Simulation summary

When tetragonal Sn2TeS (P4/mmm, no. 123) is calculated with CHGNet 0.3.0 (machine-learned potential), the average volume per atom is 28.6 A^3/atom.

We ran DFT-PBE on tetragonal In3PAs2 (I-4m2, no. 119) and found that its average volume per atom is 28.5 A^3/atom.

When orthorhombic VSnS4 (Cmmm, no. 65) (P = 0.5 GPa) is calculated with PET-OMat-S (machine-learned potential), the average volume per atom is 20.9 A^3/atom.

When tetragonal MnPtSb (P4_2/mmc, no. 131) is calculated with DFT-PBEsol, the average volume per atom is 19.8 A^3/atom. Experiment gives MnPtSb (F-43m) a volume of 19.81 Å³/atom (diffraction).

When trigonal Sn7Ge2Si7 (P3m1, no. 156) is calculated with DFT-PBEsol, the average volume per atom is 26.2 A^3/atom.

We ran DFT-PBEsol on cubic K2TlGaBr6 (Fm-3m, no. 225) and found that its average volume per atom is 34.4 A^3/atom.

We ran PET-OMat-S (machine-learned potential) on cubic HfVSi (F-43m, no. 216) and found that its average volume per atom is 19.0 A^3/atom.

When monoclinic BaN2 (barium diazenide) (C2/c, no. 15) (uniaxial strain ε = -2.4% along [100]) is calculated with PET-OMat-S (machine-learned potential), the average volume per atom is 19.2 A^3/atom. Experimentally, unstrained BaN2 (C2/c) has a volume of 18.39 Å³/atom (295 K, diffraction).

We ran PET-OMAD-S (machine-learned potential) on rhombohedral CdZnAsI (R3m, no. 160) and found that its average volume per atom is 30.4 A^3/atom.

We ran DFT-PBE on orthorhombic WTiO4 (Cmmm, no. 65) and found that its average volume per atom is 11.0 A^3/atom.

We ran DFT-PBE on orthorhombic Pt2NiGe2 (Amm2, no. 38) (P = 7.5 GPa) and found that its average volume per atom is 14.9 A^3/atom.

We ran optB88-vdW on rutile stannic oxide and found that its average volume per atom is 12.9 A^3/atom. When SnO2 (P42/mnm) is measured, the volume is 11.92 Å³/atom (diffraction).